MoRuCo4 (F-43m) by PET-OMat-S (machine-learned potential) → longitudinal sound velocity vl (polycrystalline) 5.377 km s⁻¹, transverse elastic wave velocity in the polycrystal 3.224 km s⁻¹, Debye characteristic temperature from elastic data 464.1 K
CoTa7 (Im-3m, No. 229) by PET-OMat-S (machine-learned potential) → longitudinal sound velocity vl (polycrystalline) 3.961 km s⁻¹, transverse elastic wave velocity in the polycrystal 1.678 km s⁻¹, Debye characteristic temperature from elastic data 218.4 K
FeCaSrH6 (F-43m, No. 216) by MACE-MPA-0 (machine-learned potential) → longitudinal sound velocity vl (polycrystalline) 5.440 km s⁻¹, transverse elastic wave velocity in the polycrystal 3.102 km s⁻¹, Debye characteristic temperature from elastic data 469.1 K
WCo7 (Fm-3m) by DFT-LDA → longitudinal sound velocity vl (polycrystalline) 6.166 km s⁻¹, transverse elastic wave velocity in the polycrystal 3.330 km s⁻¹, Debye characteristic temperature from elastic data 505.2 K
IrGe (P63/mmc, No. 194) by HSE06 hybrid DFT → longitudinal sound velocity vl (polycrystalline) 4.791 km s⁻¹, transverse elastic wave velocity in the polycrystal 2.360 km s⁻¹, Debye characteristic temperature from elastic data 313.0 K; vs experiment: IrGe (orthorhombic MnP-type, Pnma): Debye temperature 158 K (ceramic, calorimetric, low-temperature specific heat fit below 6 K)
In4V (Im-3m, No. 229) by MACE-MPA-0 (machine-learned potential) → longitudinal sound velocity vl (polycrystalline) 3.750 km s⁻¹, transverse elastic wave velocity in the polycrystal 2.147 km s⁻¹, Debye characteristic temperature from elastic data 242.7 K
VFeCu4 (Cmmm) by r2SCAN meta-GGA (remark: doubtful) → longitudinal sound velocity vl (polycrystalline) 5.104 km s⁻¹, transverse elastic wave velocity in the polycrystal 2.546 km s⁻¹, Debye characteristic temperature from elastic data 371.7 K
Ag2Pd6B (Fm-3m, No. 225) by MACE-MPA-0 (machine-learned potential) → longitudinal sound velocity vl (polycrystalline) 4.184 km s⁻¹, transverse elastic wave velocity in the polycrystal 2.029 km s⁻¹, Debye characteristic temperature from elastic data 274.3 K